Bi4Ta3O14 (C2/c): theory against experiment

Volume. Measurements give 14.08 Å³/atom (293 K, diffraction). Calculations give 14.02 Å³/atom with DFT (r2SCAN).